First-principles data

Compound	Symmetry	Case	Theory	Remark	Theoretical minimum direct band gap [eV]	experiment
ordered PbSe$_{0.5}$Te$_{0.5}$	Pm	+3% biaxial strain in the (010) plane	DFT-PBE	-	0.857	unstrained PbSe0.5Te0.5 (alloy, Fm-3m): band gap = 0.3 eV (300 K, optical gap)
lead tetrafluorostannate (PbSnF$_4$)	C222$_1$	started as C2221 (form 1)	DFT (LDA)	-	2.945	PbSnF4 (fluorite, Fm-3m): band gap = 3.5 eV (quenched to room temperature)
Ba$_3$BPO$_7$	P6$_3$mc	-	DFT-r2SCAN	-	3.873	-
yttrium mononitride (YN)	P6$_3$/mmc	-	DFT-HSE06	-	1.995	YN (Fm-3m): smallest direct gap = 1.45 eV (powder, optical absorption edge)
cadmium gallate spinel	-	-	HSE06@PBE	-	3.308	band gap = 3.5 eV (powder, diffuse reflectance)
HfTi3Se8	Cm	-	r2SCAN+D3(BJ)	doubtful: the gap is so narrow that the bands may be crossed or inverted	0.388	-
ordered Cd$_{0.5}$Zn$_{0.5}$O	P3m1	-	DFT-r2SCAN	-	0.251	-
thallium lead iodide (TlPbI$_3$)	Cmcm	+4.5% shear strain between [001] and [100]	HSEsol	-	2.808	unstrained TlPbI3 (Cmcm): band gap = 2.25 eV (single crystal)
Zr2Sn2S7Se	P3m1	at 2 GPa	HSE06@PBE	-	2.148	-
Na$_5$LiS$_6$	Amm2	-2.25% biaxial strain in the (001) plane	DFT-r2SCAN	-	2.052	-
tin(IV) selenide (SnSe$_2$)	-	nanosheet, on the lattice of SnS2	DFT-HSE06	-	1.742	-
B20 RuGe	P213	-	DFT (LDA)	doubtful: the gap is so narrow that the bands may be crossed or inverted	0.241	band gap = 0.15 eV (B20 cubic, ceramic, electrical resistivity)
ordered Cd$_{0.5}$Zn$_{0.5}$Te	P$\bar{4}$m2	-	GW (G₀W₀@PBE)	-	1.393	-
SrPbF$_4$	P4/mmm	-	DFT-HSE06	-	6.462	-
ordered Sc$_{0.5}$Al$_{0.5}$N	P4/mmm	-1% biaxial strain in the (001) plane	r2SCAN0	-	2.870	-
hexagonal germania	-	-	DFT-HSE06	-	5.550	band gap = 6.6 eV (hexagonal, quartz type)
ordered Hf$_{0.5}$Ti$_{0.5}$O$_2$	C2	+1% biaxial strain in the (001) plane	B3LYP	-	4.764	-
CsCu2Br3	Cmcm	on the lattice of CsCu2Cl3	HSE03	-	3.050	unstrained CsCu2Br3 (Cmcm): optical gap = 3.89 eV (powder, photoluminescence excitation peak at room temperature)
Sn$_2$Zn$_3$O$_5$	Imm2	-	LAK	-	2.480	-
Na$_2$PdC$_2$	P$\bar{3}$m1	-2% biaxial strain in the (0001) plane	HSE06@PBE	-	1.750	unstrained Na2PdC2 (P-3m1): smallest direct gap = 2.09 eV (powder, diffuse reflectance)
ordered Ga$_{0.875}$Al$_{0.125}$P	P$\bar{4}$m2	-	rSCAN	-	1.830	-
CdSnSi2O6	C2/c	+2.4% biaxial strain in the (001) plane	HSE06@PBE	-	3.966	-
MgGeAs2	I-42d	-	PBEsol+D3(BJ)	-	0.685	-
ordered K$_{0.75}$Rb$_{0.25}$NaTe	P$\bar{4}$3m	-	PBE0	-	3.542	-